DFT results

When FeCo2 [P4/mmm, tetragonal] is calculated with r²SCAN with spin-orbit coupling in second variation, the r2SCAN m_orb at the site with the largest local moment is 0.046 Bohr magnetons.
We ran r²SCAN+rVV10 on CaB2C6 [P6/mmm, hexagonal] and found that its shear modulus is 82 GPa and its Young modulus is 207 GPa.
We ran DFT-r2SCAN on a (101) slab of BaCa2Ti2O7 [I4/mmm, tetragonal] and found that its surface energy per unit area is 1.09 J m⁻².
We ran DFT-r2SCAN on Ba2MnTeO6 [Fm-3m, cubic] and found that its ρ is 6.62 g/cc, its energy relative to competing phases is 36 meV/atom and its cohesive energy (E_coh) is 4.98 eV atom⁻¹.
When LaFeGe2O7 [P21/c, monoclinic] is calculated with r²SCAN+U, the largest atomic magnetic moment is 3.90 Bohr magnetons, the μ0M is 0.00 T and the energy gain of the FM state over the most stable alternative spin configuration is -5 meV per magnetic atom.
When YCoW2O8 [P2] is calculated with r²SCAN+U (remark: the magnetic order is undecided), the net magnetization is 0.00 μB/atom.
Measurements on FeB (Pnma) find an ordered moment of 1.1 μB (for Fe, 4 K, magnetisation) and a saturation moment per atom of 0.56 μB (extrapolated to 0 K). When FeB [Cmcm, orthorhombic] is calculated with DFT-r2SCAN, the largest atomic magnetic moment is 1.99 Bohr magnetons, the μ0M is 1.39 T, the abs(P(EF)) is 47.7 % and the energy gain of the FM state over the most stable alternative spin configuration is 40 meV per magnetic atom.
When MgCd2O3 [Imm2] is calculated with r²SCAN+rVV10, the shear modulus is 23 GPa and the Young modulus is 65 GPa.